At the DFT (PBEsol) level, ThRu2Ge2 in I4/mmm shows a density of states within about 0.2 eV of the Fermi energy of 0.494 states/eV per atom.

According to DFT (PBE), In2Al3GaN6 in Cm has an average electron effective mass of 0.19 m0.

At the optB88-vdW level, a neutral Se vacancy (site 5 of 6) in SnPt3S2Se6 in P3m1 (36-atom cell, from the pure elements) (remark: doubtful: it includes the strain energy of another functional's geometry) shows a ΔEf of 1.8 eV.

At the revPBE level, a (110) slab of MoGeSi in I4mm (11.6 Å film) shows a density of states within about 0.2 eV of the Fermi energy of 0.547 states/eV per atom.

At the r2SCAN meta-GGA level, Cr-site Cu in TiCrP in P-62m (1 in 9) shows a unit cell dimension a of 6.347 angstrom, a c of 3.283 angstrom, a mean distance between the dopant and its 12 nearest neighbours of 2.643 angstrom and a relative change in volume per atom of 0.544 %.

At the WC level, a (100) slab of sodium zinc antimonide in P4/nmm (8.8 Å film) shows a calculated smallest valence-to-conduction band gap at the same k-point of 0.344 eV.

According to MACE-MPA-0 (machine-learned potential), a neutral Si-on-Ge antisite (site 1 of 3) in Ge3Si in P-1 (32-atom cell, Ge-rich) has a ΔEf of 0.0 eV.

At the DFT (PBE) level, a (11-20) slab of Pb4SnS2Se3 in R-3m (6.5 Å film) shows an E_surf of 0.5 J/m².

At the DFT (PBE) level, AgAl3 in C2/m shows a density of states within about 0.2 eV of the Fermi energy of 0.368 states/eV per atom.

At the DFT (PBEsol) level, C-site As in CSi3 in P-4m2 (25% As) shows a unit cell dimension a of 3.571 angstrom, a c of 5.016 angstrom, a mean distance between the dopant and its 4 nearest neighbours of 2.354 angstrom and a relative change in volume per atom of 9.376 %.

At the HSEsol level, a (0001) slab of 4H-germanium in P6_3/mmc (6.6 Å film, hydrogen-capped) shows an E_vac − E_VBM of 5.0 eV.

At the PET-OMAD-S (machine-learned potential) level, a (11-20) slab of PdPtTe2 in P-3m1 (10.5 Å film) shows an E_surf of 0.6 J/m².

At the r2SCAN meta-GGA level, Ti2Cu in I4/mmm shows a density of states within about 0.2 eV of the Fermi energy of 0.473 states/eV per atom and an average band velocity magnitude at EF of 3.608 10⁵ m/s.

At the HSE03 level, Hf2ZrSn3N8 in P1 shows a calculated largest eigenvalue gap in the neighborhood of the Fermi level of 2.091 eV and a calculated E_LUMO − E_HOMO of 2.091 eV.

According to vdW-DF-C09, a (11-20) slab of scandium aluminate in R3c (10.1 Å film) has an E_vac − E_VBM of 6.7 eV.

At the DFT (PBEsol) level, ordered LiGaTe1.5Se0.5 in Fmm2 shows a mean Te–neighbor distance (4 nearest neighbors) of 2.667 angstrom.

According to DFT (PBE), InAl3O6 in R3 has a hole effective mass (harmonic mean over directions) of 2.241 m0.

At the DFT (PBE) level, a (11-20) slab of trigonal dititanium carbide in R-3m (6.2 Å film) shows a work function Φ of 3.1 eV.

At the optB86b-vdW level, a (110) slab of LiIn in Pm-3m (18.9 Å film) shows a work function Φ of 3.6 eV.

At the DFT-LDA level, a freestanding sheet of TiSnSe4 in P2/m (1 layer) shows a work function Φ of 5.8 eV.

According to PBE+D3(BJ), a neutral Se vacancy (site 1 of 4) in NbW3Se8 in Pmm2 (24-atom cell, from the pure elements) has a ΔEf of 3.4 eV.

At the HSE06@PBE level, a sheet of InGa3Se4 in Cm (1 layer) (remark: doubtful) shows an E_vac − E_CBM of 3.6 eV.

At the EAM (force field) level, Cu3NiAl4 in Im-3m shows a cell volume per atom of 14 Å³/atom.

At the DFT (PBEsol) level, a (001) slab of rock-salt cadmium(II) oxide (9.4 Å film) shows a work function Φ of 5.0 eV.

At the DFT (PBEsol) level, a (110) slab of Li9Al4 in P-1 (13.0 Å film) shows a work function Φ of 3.7 eV.

At the HSE06@PBE level, K2S in Fm-3m shows a calculated smallest valence-to-conduction band gap at the same k-point of 3.464 eV.

At the r2SCAN+D3(BJ) level, Se2S in C2 (remark: doubtful: it relaxed to a cell whose proportions differ from the given one's by over 8%) shows a hole effective mass (harmonic mean over directions) of 0.494 m0 and a ΔE_mix vs. P3221 Se and P3221 S of 25.00 meV per atom.

At the WC level, a (010) slab of ordered Hf0.5Ti0.5O2 in P2_1/m (3.6 Å film) shows an E_vac − E_CBM of 4.1 eV.

At the revPBE level, a freestanding sheet of α-germanium monoselenide in Pnma (1 layer) shows a calculated band gap Eg of 1.1 eV. As measured, GeSe (Pnma) has a band gap of 1.26 eV (nanostructure, 4 layers, diffuse reflectance).

At the PW91 level, neutral H in an interstitial position in ordered Si0.5Ge0.5 in Pm (32-atom cell) shows a calculated E_LUMO − E_HOMO of 0.000 eV.

At the DFT (PBEsol) level, Si6C5Ge in P1 shows a unit cell dimension a of 3.135 angstrom, a unit-cell parameter b of 6.482 angstrom and a c of 7.246 angstrom.

According to DFT (PBEsol), the (001) surface of rock-salt RbCl in Fm-3m (13.1 Å film) has an E_vac − E_CBM of 1.3 eV. Experimentally, RbCl (Fm-3m) has an electron affinity of 0.5 eV (film, photoelectric yield with synchrotron radiation).